CH4LaNaO7P2 (P21/c): calculated and measured properties

Volume
- calculated, r²SCAN+rVV10: 10.73 Å³/atom
- measured: 10.98 Å³/atom (298 K, diffraction)